According to evGW0@r²SCAN, trigonal YHBrI [P-3m1] has a calculated smallest direct gap of 5.186 eV. According to hybrid DFT (HSE06), tetragonal Al₂Ir₃Ta [P4/mmm] (P = 5 GPa) has a volume of 13.8 Å³ per atom. According to PET-OMat-S (machine-learned potential), trigonal B₅AlP₅As [P3m1] ([11-20] axis strained uniaxially by -3%) has a volume of 13.1 Å³ per atom. At the hybrid DFT (HSE06) level, K2BaSnI6 [R3] (at 4 GPa) (remark: doubtful) shows a mean electron mass of 2.24 electron masses. According to DFT (PBEsol), rhombohedral Ni₅Fe₃ [R-3m] (P = 7.5 GPa) has a calculated band gap of 0.00 eV. In experiments on C2H8N2 (P21/c), the volume is 6.70 Å³/atom (296 K, diffraction). At the rVV10 level, monoclinic C₂H₈N₂ [P2₁/c] shows a volume of 6.9 Å³ per atom. According to BLYP, monoclinic nickel diselenide [C2/m] has a density of states within about 0.2 eV of the Fermi level of 0.548 states/eV per atom. According to hybrid DFT (HSE06), orthorhombic In₆S₂OSe₆ [Imm2] has a volume of 29.0 Å³ per atom. At the hybrid DFT (HSE06) level, orthorhombic CuNiLa₂ [Amm2] shows a calculated band gap of 0.00 eV. At the hybrid DFT (HSE06) level, monoclinic Mg₃Cd₅S₇Te [Cm] shows a calculated smallest direct gap of 2.379 eV. According to DFT (PBEsol), cubic AlIr₂Ti [Fm-3m] has a volume of 14.1 Å³ per atom. At the rev-vdW-DF2 level, SiCP2 [Pmn21] shows a volume of 14.7 Å³ per atom. According to DFT (r2SCAN), Pd6CoPtNi4 [Amm2] has a density of states within about 0.4 eV of the Fermi level of 1.010 states/eV per atom, a spin polarisation near the Fermi level of -64.04 % and a largest spin moment on one atom of 2.281 μB. At the DFT (PBEsol) level, trigonal Pt₂Ru₅Si₂Ge₂ [P3m1] (P = 10 GPa) shows a density of states within about 0.4 eV of the Fermi level of 0.648 states/eV per atom. According to hybrid DFT (HSE06), Mg2CdZn2Se5 [I-4m2] (+3.6% uniaxial strain along [100]) has a calculated band gap of 2.45 eV. According to DFT (PBEsol), Ti4Ni3 [P6/mmm] has an elastic constant C33 of 279.5 GPa, an elastic constant C44 of 59.63 GPa, a Poisson's ratio (Hill average) of 0.285, a longitudinal speed of sound in a polycrystal of 6.563 km/s, a transverse speed of sound in a polycrystal of 3.598 km/s and an elastic Debye temperature of 504.2 K. According to OFR2, Cu6Sn2BiSb [P-6m2] (remark: doubtful) has an extinction coefficient at 589 nm of 4.479. According to r²SCANh, MgCd3SeTe3 [Amm2] has a calculated band gap of 1.66 eV. According to DFT (r2SCAN), hexagonal Au₅Ba [P6/mmm] (remark: doubtful) has a density of states within about 0.2 eV of the Fermi level of 0.396 states/eV per atom. According to r²SCAN-L, monoclinic C₆H₁₆I₂N₂Pd [C2/c] (P = 1 GPa) has a calculated band gap of 1.74 eV. According to DFT (PBEsol), CdMnSSe [Pmm2] has an elastic Debye temperature of 204.7 K. According to MACE-MPA-0 (machine-learned potential), tetragonal FeZrBC [P4/nmm] (remark: not the ground state; without LO-TO splitting) has a top optical phonon of 913 cm⁻¹. According to DFT (PBEsol), rhombohedral YLiPo₂ [R-3m] has an energy of formation of -1.04 eV per atom. At the DFT (PBEsol) level, orthorhombic Ni₅Ti [Cmmm] (-0.75% biaxial strain parallel to (001)) shows a volume of 10.9 Å³ per atom.